DFT results

Calculations on SnSi3Ge4 [P3m1] with DFT (PBE) yield an energy of formation of 0.07 eV/atom.

Calculations on CsKSn2Cl6 (cesium potassium tin chloride) [P4/mmm] with DFT (PBEsol) yield a volume of 33.1 Å³/atom.

With PBE+D3(BJ), we obtain for InGaPSb [R3m] (+0.75% uniaxial strain along [0001]) a computed band gap of 0.00 eV.

With AM05, we obtain for CdHgTe2 [Pmc21] (+1.2% uniaxial strain along [100]) an energy relative to the unstrained cell of 0.581 meV/atom and a uniaxial stress, positive in tension of 0.458 GPa.

Calculations on Ge5Si [P3m1] (under 1 GPa) with PBE0 yield a computed smallest direct gap of 1.815 eV.

With DFT-LDA, we obtain for wurtzite zinc telluride a lowest optical phonon at the zone centre (negative if imaginary) of 40.13 cm⁻¹.

With revTPSS, we obtain for In2PbP2 (indium lead phosphide) [Cmcm] (remark: doubtful: the k-mesh, or the interpolation on it, may be too coarse) a density of states within about 0.2 eV of the Fermi level of 0.289 states/eV per atom.

Calculations on BiNbC2 [P63mc] with PBE+D3(BJ) yield an energy of formation of 0.77 eV/atom.

Calculations on Li2NbPO6 [R3] with DFT (PBE) (remark: doubtful) yield a hole mass (harmonic mean over directions) of 2.995 m_e.

Calculations on Mg4GeSiO8 [C2/m] with DFT (PBE) yield a mean distance from the Ge site to its 6 nearest neighbours of 1.949 Å.

With DFT (PBE), we obtain for Cs2MoZnF6 (cesium molybdenum zinc fluoride) [Fm-3m] an energy of formation of -2.29 eV/atom.

Calculations on NbTi2CN2 [Amm2] ((100) in-plane biaxial strain of +0.5%) with r2SCAN meta-GGA yield a volume of 10.2 Å³/atom.

With DFT (PBE), we obtain for BiVS4 (bismuth vanadium sulfide) [P-6m2] (+2.4% strain applied along the [1-100] axis) a net moment of 0.11 μB/atom.

Calculations on RuNiSi4 (ruthenium nickel silicide) [R-3m] (under 2.5 GPa) with rev-vdW-DF2 yield a density of states within about 0.2 eV of the Fermi level of 0.340 states/eV per atom.

With DFT (PBEsol), we obtain for zinc-blende GaAs [F-43m] (remark: doubtful: the gap is so narrow that the bands may be crossed or inverted) a computed band gap of 0.09 eV. In the lab, GaAs (F-43m) shows a band gap of 1.42 eV (zincblende, 297 K, earlier measurement quoted from literature).

With DFT (PBE), we obtain for Sr2Mn2O5 (strontium manganese oxide) [P4/mmm] (non-spin-polarized) a density of states within about 0.2 eV of the Fermi level of 1.018 states/eV per atom and an energy relative to the ferromagnetic start of 1123 meV per Mn atom.